First-principles data

compound, symmetry, system, functional, remark, result, measured
NaCl-type KI, -, -, rVV10, -, a 7.011 Å, a = 7.066 Å (cubic)
half-Heusler TiCoSn, -, -, BEEF-vdW, -, a 5.975 Å, a = 5.997 Å (diffraction)
B1 PbTe, -, -, HSE06, -, heat of formation -0.47 eV/atom, "formation enthalpy = -69.5 kJ/mol, or -0.36 eV/atom"
sursassite (Mn₂Al₃Si₃O₁₁(OH)₃), -, -, HSE06, -, a 8.664 Å; lattice constant b 5.753 Å; c-axis length 9.690 Å; angle β between lattice vectors a and c 109.32 degrees, -
tetragonal Pb₂MnO₄, "P-42₁c, no. 114", -, optB88-vdW, -, a 12.892 Å; c-axis length 5.179 Å, "a = 12.773, c = 5.142 Å (diffraction)"
tetragonal MnSn₂, "I4/mcm, no. 140", -, RPBE, -, atomic volume 21.0 Å^3/atom, "volume = 19.94 Å³/atom (157 K, diffraction)"
BaAg2SnS4, I222, -, HSEsol, -, calculated minimum vertical gap between the valence and conduction bands 1.84 eV, -
rhombohedral Tl₂O, "R-3m, no. 166", -, revPBE+D3, -, a 3.580 Å; c-axis length 37.694 Å, "a = 3.516, c = 37.67 Å (trigonal)"
ferroelectric NaNO₂, -, -, RPBE, the highest polar mode's, Γ-point TO mode frequency 1295 cm^-1, -
YAG (Y3Al5O12), Ia-3d, -, MS2, without LO-TO splitting, highest optical phonon frequency at Γ 861 cm^-1, "highest zone-centre phonon = 857 cm⁻¹ (garnet, powder, 300 K, Raman spectroscopy)"
B4 ZnO, -, -, r2SCAN, -, calculated band gap 1.21 eV, band gap = 3.4 eV
CuFeS2, I-42d, on the r2SCAN structure, B3LYP, -, calculated minimum vertical gap between the valence and conduction bands 1.90 eV, "CuFeS2 (I-42d): smallest direct gap = 0.76 eV (film, spectroscopic ellipsometry)"
orthorhombic MoI₂, "Cmce, no. 64", -, r2SCAN, -, heat of formation -0.47 eV/atom, formation enthalpy = -105 kJ/mol
cubic YbB₆, "Pm-3m, no. 221", -, HSEsol, -, net magnetization 0.00 μ_B/atom, -
kyawthuite (BiSbO₄), "C2/c, no. 15", -, AM05, without LO-TO splitting, highest optical phonon frequency at Γ 736 cm^-1, "highest zone-centre phonon = 783 cm⁻¹ (powder, Raman)"
cubic Tl₂Cd₂(SO₄)₃, "P2₁3, no. 198", -, rVV10, -, B0 37 GPa, -